{"compound": "ZrRh2Ga", "space_group": "I4/mmm", "method": "vdW-DF-C09", "density of states within about 0.2 eV of the Fermi energy [states/eV per atom]": 0.285, "avg. Fermi velocity vF [10⁵ m/s]": 6.661}
{"compound": "TiF2Cl2", "space_group": "P2/c", "system": "under 4.5 GPa", "method": "HSE06+D3(BJ)", "calculated E_gap [eV]": 3.9}
{"compound": "Pb3Zn2Se5", "space_group": "R3m", "system": "biaxial ε∥ = +1%, (0001) plane", "method": "vdW-DF", "calculated minimum direct energy gap [eV]": 0.976}
{"compound": "HgTe", "space_group": "P3221", "system": "+2% biaxial strain in the (11-20) plane, other dimensions held", "method": "optB88-vdW", "calculated minimum direct energy gap [eV]": 0.629, "experiment": "unstrained HgTe (F-43m): band gap 0 eV (a semimetal, at an unstated temperature)"}
{"compound": "SrCu2O2", "space_group": "I4_1/amd", "system": "under uniaxial strain of -1.6% in the [110] direction", "method": "r²SCAN+D4", "calculated E_gap [eV]": 2.0, "experiment": "unstrained SrCu2O2 (tetragonal, I41/amd): band gap 3.3 eV (direct)"}
{"compound": "Zr2MoS6", "space_group": "C2/m", "method": "optB88-vdW", "remark": "doubtful: it includes the strain energy of another functional's geometry", "formation energy per atom [eV atom⁻¹]": -1.4}
{"compound": "AgIn2NiBiSb", "space_group": "C2", "system": "under 2 GPa", "method": "r2SCAN", "lowest optical phonon frequency at Γ (imaginary shown as negative) [1/cm]": 19.70}
{"compound": "silicon", "space_group": "P2_1/m", "system": "under 4 GPa", "method": "r2SCAN", "maximum first-shell Si–neighbour separation r_max [Å]": 2.363, "relative volume change [%]": -4.088}
{"compound": "ordered ZrS1.5Te0.5", "space_group": "P3m1", "system": "biaxial ε∥ = -0.5%, (0001) plane", "method": "r²SCAN+rVV10", "lowest optical phonon frequency at Γ (imaginary shown as negative) [1/cm]": 26.44}
{"compound": "MgLiVO4", "space_group": "Cmcm", "system": "under 5 GPa", "method": "HSE06", "calculated minimum direct energy gap [eV]": 5.355, "experiment": "MgLiVO4 (Cmcm) at ambient pressure: band gap 3.43 eV (powder, UV-Vis diffuse reflectance)"}
{"compound": "Ti2TaC3", "space_group": "Immm", "method": "HSE06", "V/N [A^3/atom]": 10}
{"compound": "RbNaCdTe2", "space_group": "I-4m2", "method": "r²SCAN+D4", "V/N [A^3/atom]": 35}